Simulation summary

formula  symmetry  system  theory  volume [Å³ per atom]  measured
PbGe  P6_3mc, hexagonal  -  PET-MAD-S 1.6 (machine-learned potential)  32  -
Pb5Se4Te  R-3m, rhombohedral  at p = 6 GPa  GFN1-xTB (tight binding)  25  -
Pb4SSeTe2  R-3m  -  B3LYP+SOC  33  -
CdMg2O3  P-3m1, trigonal  -  PET-OMAD-S (machine-learned potential)  11  -
Zn4PtHf  P6/mmm, hexagonal  -  MACE-MPA-0 (machine-learned potential)  16  -
rubidium silicide  P-62m, hexagonal  -  MACE-MPA-0 (machine-learned potential)  46  RbSi (P-43n): volume = 34.66 Å³/atom (293 K, diffraction)
HfZrS2Se2  Cm  +1% uniaxial strain along [010]  HSE06+D3  25  -
scheelite-type CaMoO4  I41/a  -0.5% biaxial strain in the (110) plane  HSE06  13  unstrained CaMoO4 (I41/a): volume = 12.99 Å³/atom (298 K, diffraction)
Al3GaPSb3  R3m, rhombohedral  -  r2SCAN  27  -
AuMgRbTe2  Cmme, orthorhombic  -  PBEsol  33  -
Ti3N  R-3c, rhombohedral  -  HISS  13  -
HgAu2SiSe2Te2  Fmm2, orthorhombic  -  r2SCAN  28  -
Tl4HgCd3Cl4  I-42m, tetragonal  +1.2% biaxial strain parallel to (001)  HSE06  32  -
delta3-molybdenum mononitride  -  -  OFR2  10  volume = 10.01 Å³/atom (diffraction)
Zn2HgSe3  Imm2, orthorhombic  -  PBEsol  24  -
Ca4SbTe2Cl  I4/mmm, tetragonal  -  r2SCAN+D4  31  -